Computed values

At the HISS level, the strontium sulfide SrS2 [#15] shows a theoretical widest gap in the density of states around E_F of 3.159 eV and a theoretical ε(lowest unoccupied) − ε(highest occupied) of 3.159 eV. When SrS2 (C2/c) is measured, the band gap is 2.47 eV (nanostructure, diffuse reflectance).

According to optB88-vdW, Cd2Zn2SSe3 [#38] has a theoretical widest gap in the density of states around E_F of 0.720 eV and a theoretical ε(lowest unoccupied) − ε(highest occupied) of 0.720 eV.